Calculated properties

Crystal	Symmetry	Case	Theory	Computed band gap [eV]	measured
cubic lanthanum dihydride	-	-	revPBE+D3(BJ)	0.00	band gap 0 eV (metallic, no gap)
CsICl2	R-3m	(11-20) surface, 12.0 Å film	HSE06@PBE	3.28	-
SnPtS2Se2	P2/m	2D form, 2 layers	HSE06@PBE	1.56	-
Ti3Ni3O8	R-3m	-	DFT (PBEsol)	0.00	-